Calculated properties

Compound	Symmetry	System	Functional	Remark	Result	lab value
cassiterite (tin dioxide)	-	biaxially strained by +1% in the (001) plane	DFT-PBEsol	-	strain perpendicular to the (001) plane -0.681 %	-
rhombohedral InAlN2	R3m	under 8 GPa pressure	DFT-PBEsol	-	volume per atom 12.3 A^3/atom	-
trigonal Cu2InAlO4	P-3m1	with the lattice vectors of Cu2InGaO4	WC	-	calculated energy band gap 0.54 eV	-
Bi2FeAlO6	R3	-	MACE-MPA-0 (machine-learned potential)	not the ground state	bulk modulus 105 GPa	-
monoclinic Au6In4SnBi	C2/m	biaxially strained by -2.4% in the (010) plane	DFT-PBE	-	calculated energy band gap 0.00 eV	-
rhombohedral scandium oxide	R3m	-	DFT-r2SCAN	-	volume per atom 12.2 A^3/atom	Sc2O3 (Ia-3): volume = 11.80 Å³/atom (diffraction)
In3AlGa2P3As3	P31m	-0.5% biaxial strain in the (0001) plane	r²SCAN+D3(BJ)	-	calculated energy band gap 0.35 eV	-
Ge2Sb4Se3Te5	R3m	+1.5% biaxial strain in the (0001) plane	rev-vdW-DF2	-	unit-cell parameter a 4.250 Å; c-axis lattice parameter 79.17 Å; crystallographic density Dx 6.062 g cm⁻³; average nearest-neighbor distance ⟨dNN⟩ 2.934 Å; shortest bond length from Ge to its first coordination sphere 2.731 Å; d_max from Ge to its first coordination shell 2.849 Å	-
SnGeSi2O8	Cmm2	-	SevenNet-l3i5+D3(BJ) (machine-learned potential)	-	heat of formation -2.15 eV per atom	-
trigonal MgZnO2	P3m1	ordered P3m1 structure with 12% unlike-atom pairs	rigid-ion Morse (force field)	-	E − E(P3m1 order, 25% unlike pairs) 0.136 meV/atom	-
Al4C2Ge	R3m	at 16 GPa	LAK	-	density of states N(E) averaged over approximately EF ± 0.2 eV 0.290 states/eV per atom	-
tetragonal Sr2TiRuO6	P4/mmm	biaxially strained by +3% in the (001) plane	LDA (VWN)	-	density of states N(E) averaged over approximately EF ± 0.2 eV 0.338 states/eV per atom	-